{"compound": "Au3In3N2P2", "space_group": "P4mm", "method": "PET-MAD-S 1.6 (machine-learned potential)", "lowest Γ-point phonon frequency excluding acoustic modes (imaginary reported as negative) [cm⁻¹]": -77.81}
{"compound": "CaMn4O9 (calcium manganese oxide)", "space_group": "P4/n", "method": "PBE+U", "max. atomic spin moment m_s [Bohr magnetons]": 3.350}
{"compound": "AlP (aluminum phosphide)", "space_group": "F-43m", "system": "on the lattice of AlAs", "method": "DFT (PBE)", "mean clamped-ion dielectric constant": 8.566, "orientationally averaged refractive index in the long-wavelength limit": 2.927, "refractive index difference n_e − n_o": 0.000, "experimental value": "unstrained AlP (F-43m): refractive index = 3.03 (near band-gap wavelength); unstrained AlP (zinc-blende, F-43m): electronic permittivity = 7.5"}
{"compound": "Rb2K2V2O5 (rubidium potassium vanadium oxide)", "space_group": "P21/c", "method": "PBE+U", "max. atomic spin moment m_s [Bohr magnetons]": 1.860}
{"compound": "SnGeBi4S8", "space_group": "C2/m", "method": "DFT (LDA)", "average volume per atom [Å3/atom]": 23.4}
{"compound": "InGaSe2", "space_group": "R3m", "method": "r²SCAN+D3(BJ)", "theoretical lowest direct bandgap [eV]": 0.863}
{"compound": "PdGeO2", "space_group": "R-3m", "system": "+2.4% biaxial strain in the (0001) plane, other dimensions held", "method": "MACE-MPA-0 (machine-learned potential)", "strain energy [meV per atom]": 9.809, "mean biaxial stress (tension positive) [GPa]": 5.108}
{"compound": "cubic BN", "method": "DFT (PBE)", "average volume per atom [Å3/atom]": 6.0, "experimental value": "volume = 5.91 Å³/atom (diffraction)"}
{"compound": "Rb3FeO3", "space_group": "C2/m", "method": "DFT (r2SCAN)", "net spin moment [μB per atom]": 0.00}
{"compound": "Pb2SSe", "system": "2D sheet", "method": "DFT (PBE)", "lowest Γ-point phonon frequency excluding acoustic modes (imaginary reported as negative) [cm⁻¹]": 30.05}
{"compound": "WTiGe2 (tungsten titanium germanide)", "space_group": "Pmm2", "method": "DFT (r2SCAN)", "N(E) within ~0.2 eV of E_F [states/eV per atom]": 0.386, "avg. Fermi velocity v_F [10⁵ m/s]": 6.206}
{"compound": "ZrPCl", "space_group": "P3m1", "method": "PBE+D3(BJ)", "formation energy per atom [eV per atom]": -1.16}